Computed values

Task: estimate the DFT-HSE06 result for Ge3SeTe2 (11-20) (space group P3m1) (8.2 Å slab).
Answer: ionization potential (IP) 5.2 eV

Task: estimate the r²SCAN+D3(BJ)-ATM result for the (100) surface of zircon-type LuVO4 (space group I41/amd) (10.5 Å film).
Answer: ionization potential (IP) 7.7 eV

Task: estimate the DFT-PBEsol result for Tl2TiO3 (100) (space group Pnma) (12.6 Å slab).
Answer: ionization potential (IP) 5.4 eV

As measured, ZrS2 (P-3m1) has an ionisation energy of 6.9 eV (single crystal, (001) face, photoemission threshold).
Q: What does rVV10 give for a sheet of ZrS2 (space group R-3m) (2 layers)?
A: The ionization potential (IP) is 6.6 eV.